DFT results

| formula | symmetry | observed | theory | remark | result |
|---|---|---|---|---|---|
| BaAlPa2N5 | Immm | - | r²SCAN | - | shear modulus 95 GPa; Young's modulus 242 GPa |
| Cs2CaSnTe4 | No. 121 | - | r2SCAN+rVV10 | - | net magnetic moment 0.00 μB per atom |
| CsLuHgTe3 | Cmcm | - | HSE | - | calculated least direct gap 1.67 eV |
| ilmenite-type cadmium metagermanate | - | CdGeO3 (diopside type, C2/c): density 5.7 g/cm³ (direct density measurement) | GGA-PBE | - | density 6.55 g/cm³; energy above competing phases 19 meV/atom; cohesive energy 4.18 eV/atom |
| Ho4OsAg3 | Im-3m | - | a learned potential, on a structure that the potential relaxed and DFT didn't | - | volume by a learned potential, on a structure that it relaxed and DFT didn't 21.65 Å³ per atom; formation energy by a learned potential, on a structure that it relaxed and DFT didn't -0.223 eV per atom; energy above rivals by a learned potential, on a structure that it relaxed and DFT didn't 50 meV per atom |
| CsTiO2 | No. 82 | - | r2SCAN+U | - | largest atomic moment 0.66 μB; magnetisation 0.15 T; lead of parallel spins over the best other order 9 meV per magnetic atom |
| RbNbCl6 | No. 15 | - | GGA-PBE | - | volume 35.4 Å³ per atom |
| EuCu2Sb2 | No. 129 | ordered moment 7.08 μB (for Eu, give or take 0.15, at 0.4 K, by neutron diffraction, on a powder) | r²SCAN | - | largest atomic moment 6.87 μB; magnetisation 0.00 T; size of the spin polarisation at Fermi level 0.0 %; lead of parallel spins over the best other order -1 meV per magnetic atom |
| CaLa2ZrO6 | P21/c | - | r2SCANh | - | formation energy -3.68 eV per atom |
| tetragonal yttrium oxychloride | No. 129 | - | r²SCAN | - | bulk modulus 78 GPa |
| CIPS | No. 159 | - | HSE | - | calculated least direct gap 2.48 eV |
| Gd2Ge2WSiO12 | No. 5 | - | PBE+U | the magnetic order is undecided | largest atomic moment 6.80 μB; magnetisation 0.75 T; lead of parallel spins over the best other order 0.0 meV per magnetic atom |